Simulation summary

| Formula | Symmetry | Method | Remark | Result | experiment |
|---|---|---|---|---|---|
| PaSc2Fe2 | Immm | r2SCAN meta-GGA | - | number of electrons in occupied 3d states per Fe atom 7.0; mean energy of the filled iron 3d states measured from the Fermi level -1.86 eV | - |
| C8H3B2Br4MnO3 | P-1, no. 2 | r2SCAN+rVV10 | - | principal component of the electric field gradient at the manganese site 5.79 ×10²¹ V/m²; ηQ(Mn) 0.52; magnitude of e²qQ/h at the Mn site 46.2 MHz; highest Mn NQR frequency 13.2 MHz | - |
| wurtzite ZnS | - | r2SCAN meta-GGA | - | pressure coefficient of the band gap dE_g/dP 59.4 meV/GPa; calculated hydrostatic deformation potential of the gap (dE_g/dlnV) -4.65 eV; calculated dE_g^dir/d ln V -4.65 eV; bulk modulus B 78.2 GPa | bulk modulus 80 GPa (energy-dispersive x-ray diffraction in a diamond anvil cell); ZnS (phase not stated): pressure slope of the gap 57 meV/GPa |
| LaTi(PO4)2 | C2 | r2SCAN+U | - | molecular-field ordering temperature 2.4 K; Weiss constant θ -1.7 K | - |
| Lu(SeO3)F | P21/m, no. 11 | r2SCAN meta-GGA | elastically unstable | elastic stiffness C11 182 GPa; elastic stiffness C12 15.0 GPa; elastic stiffness C13 28.1 GPa; elastic stiffness C22 195 GPa; elastic stiffness C23 39.2 GPa; elastic stiffness C33 159 GPa | - |
| Li8La7Ge10 | Cmmm, no. 65 | r2SCAN meta-GGA | - | real part of the dielectric constant at a wavelength of 633 nm 11; imaginary part of the dielectric function at 633 nm 16 | - |
| HfRhIrCu | Pmmm, no. 47 | r2SCAN meta-GGA | - | Hf–Rh nearest-neighbor distance 2.71 Å; Ir–Cu nearest-neighbor distance 2.71 Å | - |
| Ag5Se | Cmmm | r2SCAN meta-GGA | - | formation energy per atom -0.02 eV/atom | - |